ordered Cs0.5Rb0.5TlHgS2 (space group P2, monoclinic) by r2SCAN → calculated band gap 1.86 eV
V5Os (space group Cmmm, orthorhombic) by MACE-MPA-0 (machine-learned potential) → formation energy -0.27 eV/atom
AlPS2TeSe (space group P1, triclinic), superlattice, 2/2 stacking by r2SCAN → formation energy -0.48 eV/atom
SrInBi (space group P3m1, trigonal) by WC (remark: doubtful: the gap is so narrow that the bands may be inverted) → electron band mass 0.32 m_0
Cs2MgPbTe4 (space group I-42m) by PBEsol → formation energy -0.67 eV/atom
BeCd2ZnS4 (space group R3m), +2.4% uniaxial strain along [11-20], other dimensions held by r2SCAN → energy difference ΔE with respect to the unstrained lattice 3.448 meV/atom, axial stress under uniaxial loading (tensile positive) 2.134 GPa
BaAl2O4 (space group Ama2, orthorhombic) by r2SCAN → lowest optical-branch frequency at the BZ center (negative for an imaginary mode) 35.19 cm-1, orientationally averaged electronic relative permittivity εr,∞ 2.869, long-wavelength refractive index n∞ averaged over polarisation directions 1.694 [experimental value: BaAl2O4 (P63): refractive index = 1.683 (at 589 nm)]
Sc4PAs3 (space group Cmmm), -1.5% uniaxial strain along [010] by AM05 → calculated band gap 0.00 eV
TiIrHgAl (space group F-43m, cubic) by HSE06 → calculated band gap 0.00 eV
LiIrO2 (space group P-3m1, trigonal) by r2SCAN → formation energy -1.12 eV/atom
rutile-type ZrO2, P = 4 GPa by SCAN → cell volume per atom 12.6 Å³ per atom [experimental value: ZrO2 (P21/c) at ambient pressure: volume = 11.88 Å³/atom (diffraction)]
Cs2SiS3 (space group C2/m, monoclinic), uniaxial [010] strain of -0.75% by r2SCAN → cell parameter a 13.81 Å, unit-cell parameter b 7.157 Å, c-axis length 10.02 Å, theoretical density 3.213 g/cm³, mean nearest-neighbor separation 2.573 Å, shortest Cs–neighbor distance in the first coordination shell 3.480 Å
RuCuAl2 (space group Cmme, orthorhombic) by PET-OMat-S (machine-learned potential) → Voigt–Reuss–Hill shear modulus 57.05 GPa, Young's modulus E in the Hill approximation 152.8 GPa, Poisson's ratio from the Hill-averaged bulk and shear moduli 0.340, longitudinal sound velocity vl (polycrystalline) 5.911 km/s, vt (polycrystal) 2.913 km/s, ΘD (elastic) 408.9 K
Y2LuAlO6 (space group R-3), +2% biaxial strain in the (10-10) plane, other dimensions held by HSE06 → calculated band gap 5.76 eV
ordered RhZn2Ge0.5Si0.5 (space group P-6m2, hexagonal) by r2SCAN → formation energy -0.37 eV/atom
ordered Mg0.5Cd0.5PtO3 (space group R3, rhombohedral) by HSE06 → calculated minimum vertical band gap 2.431 eV
Ba2MgTeO6 (space group Fm-3m, cubic) by PBEsol → Voigt–Reuss–Hill shear modulus 80.02 GPa, Young's modulus E in the Hill approximation 197.9 GPa, elastic stiffness coefficient c11 206.3 GPa, elastic stiffness coefficient c12 84.81 GPa, elastic stiffness coefficient c44 96.24 GPa, Poisson's ratio from the Hill-averaged bulk and shear moduli 0.237
Hf2PSe2 (space group R-3m, rhombohedral) by HISS+SOC → density of electronic states g(E) within roughly 0.2 eV on either side of the Fermi level 0.237 states/eV per atom
BaSr2SiO5 (space group Fmmm, orthorhombic) by HSE06 → calculated band gap 4.91 eV
InBi (space group P4/nmm, tetragonal) by sX-LDA → density of electronic states g(E) within roughly 0.4 eV on either side of the Fermi level 0.247 states/eV per atom
NaLiAgAs (space group F-43m, cubic) by PET-MAD-S 1.6 (machine-learned potential) → lowest optical-branch frequency at the BZ center (negative for an imaginary mode) 86.94 cm-1
PtGe (space group P213) by HISS → calculated band gap 0.00 eV [experimental value: PtGe (B31, Pnma): band gap = 0 eV (a metal, no gap)]
Ag5Pt (space group Pmmm, orthorhombic) by GAM → cell volume per atom 18.5 Å³ per atom
InAl3Sb3As (space group R3m) by SCAN0 → calculated band gap 1.20 eV